Simulation summary

[r2SCAN+U+rVV10] V2O5 [P4/nmm, #129]: cell volume per atom = 12.4 A^3/atom; vs experiment: V2O5 (Pmmn): volume 12.65 Å³/atom (diffraction)
[r2SCAN] NaNpO3 [Pnma, #62]: cell volume per atom = 14.0 A^3/atom
[r2SCAN] BiCdO2I [Cmcm, #63]: cell volume per atom = 21.3 A^3/atom
[r2SCAN] Y2HfO5 [P-1, #2]: cell volume per atom = 13.5 A^3/atom
[r2SCAN+rVV10] Sc2GaHfSe6 [C2/m, #12]: cell volume per atom = 26.2 A^3/atom
[r2SCAN] Zr3TeO8 [Pca21, #29]: cell volume per atom = 12.6 A^3/atom
[r2SCAN] LiY9W4O24 [P-1, #2]: cell volume per atom = 13.3 A^3/atom
[r2SCAN] TaW3C4 [P-6m2, #187]: cell volume per atom = 10.7 A^3/atom
[r2SCAN] TiO2 [C2/m, #12]: cell volume per atom = 13.3 A^3/atom; vs experiment: TiO2 (P42/mnm): volume 10.39 Å³/atom (300 K, diffraction)
[r2SCAN] Sc12Hf6Ti6C17 [P-3m1]: cell volume per atom = 14.4 A^3/atom
[HSE06] rhombohedral double perovskite Ba2BiTaO6: cell volume per atom = 15.7 A^3/atom
[r2SCAN] Cd2SbBr2 [P21/c]: cell volume per atom = 32.5 A^3/atom
[HSE06] pyrochlore Bi2Sn2O7 [Fd-3m, #227]: cell volume per atom = 13.5 A^3/atom
[r2SCAN+rVV10] InClF2 [Imma, #74]: cell volume per atom = 16.8 A^3/atom
[r2SCAN+rVV10] TlLaMgTeO6 [P4/nmm]: cell volume per atom = 12.7 A^3/atom
[r2SCAN+U] WTeO6 [P21/c, #14]: cell volume per atom = 12.1 A^3/atom